Crystal & Space group & observed & Functional & Remark & Result \\
\hline
orthorhombic Ca$_2$AuSi$_3$(111) surface & No. 69 & - & DFT (r2SCAN) & - & E$_{surf}$ 0.97 J m⁻² \\
orthorhombic Nd$_3$S$_2$I$_5$ & No. 62 & - & r2SCAN+rVV10 & 4f levels left out & theoretical band-gap energy 2.21 eV \\
Ruddlesden–Popper Ba$_3$Zr$_2$O$_7$ & - & - & hybrid DFT (HSE06) & or more & HSE06 electron effective mass along the heaviest direction 50 m₀ \\
double perovskite barium magnesium tungstate & No. 225 & bulk modulus = 137 GPa (powder, high-pressure equation of state) & r2SCAN+rVV10 & - & bulk modulus K 141 GPa \\